First-principles data

1. BaAgP in P6_3/mmc: sX-LDA calculated smallest direct gap 0.841 eV
2. ScTi2FeO6 in R3: r²SCAN formation energy -3.04 eV/atom
3. C7H5NS5 in P-1: rVV10 (remark: doubtful: the cells may differ in a second way, such as a distortion that only some of them made, so their differences needn't come from the stated change) electron effective mass 1.24 m_e
4. Mn2CuPdNi2 in P4/mmm, P = 4 GPa: PBEsol+DMFT largest lasting moment of a d shell in the paramagnet 3.758 μB, largest instantaneous moment of a d shell 3.872 μB
5. CaIrO3-type Al2O3 in Cmcm, P = 4.5 GPa: PBEsol hole mass (harmonic mean over directions) 1.040 m_e
6. CsVS2O8 in C2/m: PET-OMat-S (machine-learned potential) lowest optical phonon at the zone centre (negative if imaginary) 50.68 cm⁻¹
7. TiV3Te8 in R-3m, up-up-down spin configuration: rVV10+SOC density of states within about 0.4 eV of the Fermi level 0.778 states/eV per atom, largest spin moment on one atom 1.332 μB, largest orbital moment on one atom, in size 0.026 μB, energy relative to the parallel start 17.06 meV per V atom
8. Zn7Cu in Fmmm: HSE06 volume 14.6 Å³/atom
9. ZrSnSSe3 in Cm, -0.8% (100) biaxial strain: HSE06+D3(BJ) energy relative to the unstrained cell 1.311 meV/atom, mean in-plane stress, positive in tension -1.116 GPa
10. Sr2CuCrO3S in Pmmn, up-up-down-down spin configuration: PBEsol+U magnetic moment 0.00 μB/atom
11. Ca3In2As4 in C2/m: HSE06 (remark: doubtful) electron effective mass 0.10 m_e
12. Sc2Ni4AlSi3 in P-4m2: BEEF-vdW formation energy -0.72 eV/atom
13. Sr4NbSb3O14 in Cm, +2% biaxial strain parallel to (001), zero out-of-plane strain: PBEsol calculated smallest direct gap 0.559 eV
14. Mn3GaVSe8 in R3m, -0.5% biaxial strain in the (0001) plane: MACE-MPA-0 (machine-learned potential) volume 21.2 Å³/atom
15. In5Ga3Te8 in P3m1, using the In5Ga3Se8 cell parameters: rev-vdW-DF2 density of states within about 0.4 eV of the Fermi level 0.080 states/eV per atom
16. Pb3Si3N8 in P-6, -1.6% (0001) biaxial strain: HSE06 strain normal to the (0001) plane 0.411 %
17. NbW2Mo4 in C2/m, ε_[001] = -1.6%, uniaxial: PBEsol (remark: doubtful) energy relative to the unstrained cell 4.219 meV/atom
18. LiMgSc8Ag2Zn4 in P2/m: r²SCAN lattice constant a 8.326 Å, lattice constant b 4.800 Å, lattice constant c 8.349 Å, density 4.583 g/cm³, mean distance to the nearest neighbour 2.887 Å, β of the conventional cell 109.5 °
19. LaYSbBi in R3m: BEEF-vdW density of states within about 0.2 eV of the Fermi level 0.148 states/eV per atom
20. ScIn2YN4 in Pmm2, using the ScGa2YN4 cell parameters: HSE06 calculated band gap 2.28 eV
21. ZrHfN2 in P3m1: PET-OMat-S (machine-learned potential) volume 11.9 Å³/atom
22. GdCuSTe in R-3m: PBEsol lattice constant a 4.379 Å, lattice constant c 33.35 Å, density 6.846 g/cm³, mean distance to the nearest neighbour 2.644 Å, shortest distance from S to its first shell of neighbours 2.660 Å, longest distance from S to its first shell of neighbours 2.817 Å
23. Hf5TaAg2 in P-4m2: LDA density of states within about 0.2 eV of the Fermi level 0.969 states/eV per atom
24. In2CS in I-42d: PBEsol (remark: doubtful) mean electronic relative permittivity 9.382, long-wavelength refractive index (mean over directions) 3.063
25. Hf2Rh2Zn in P4/mbm: PET-OMat-S (machine-learned potential) elastic constant C44 46.48 GPa, Poisson's ratio (Hill average) 0.418
26. W5Mo7 in P2/m, +2% (001) biaxial strain: r²SCAN-L density of states within about 0.4 eV of the Fermi level 0.555 states/eV per atom
27. WMo2S2Se4 in Cm: GFN1-xTB (tight binding) (remark: doubtful: it relaxed to a cell whose proportions differ from the given one's by over 8%) calculated smallest direct gap 1.492 eV
28. La2PbI2 in R-3m, -0.5% biaxial strain in the (001) plane: rev-vdW-DF2 onset of strong absorption (10 per μm) 0.518 eV, reflectance at 589 nm 28.35 %, refractive index at 589 nm 2.575, extinction coefficient at 589 nm 1.263, refractive index at 193 nm 1.138, extinction coefficient at 193 nm 1.866
29. TaSi5C6 in P-4m2: PBEsol density of states within about 0.4 eV of the Fermi level 0.193 states/eV per atom, shear modulus (Hill average) 122.5 GPa, Young's modulus (Hill average) 309.1 GPa, elastic constant C11 453.0 GPa, elastic constant C12 40.91 GPa, elastic constant C13 148.2 GPa
30. C7H10NO5P in P-1, P = 2 GPa: r²SCAN+D3(BJ) lattice constant a 4.647 Å, lattice constant c 9.402 Å, density 1.872 g/cm³, mean distance to the nearest neighbour 1.161 Å, shortest distance from N to its first shell of neighbours 1.036 Å, longest distance from N to its first shell of neighbours 1.045 Å [lab value: C7H10NO5P (P-1): a = 4.876, b = 9.46, c = 10.08 Å (single crystal, 100 K, single-crystal X-ray diffraction, on the paper's own axes)]
31. Pt4Ni4Ga in I4/mmm: r²SCAN transverse speed of sound in a polycrystal 2.444 km/s, elastic Debye temperature 345.9 K
32. V2MoCrN4 in P-6m2: LDA (remark: doubtful: it includes the strain energy of another functional's geometry) formation energy -1.24 eV/atom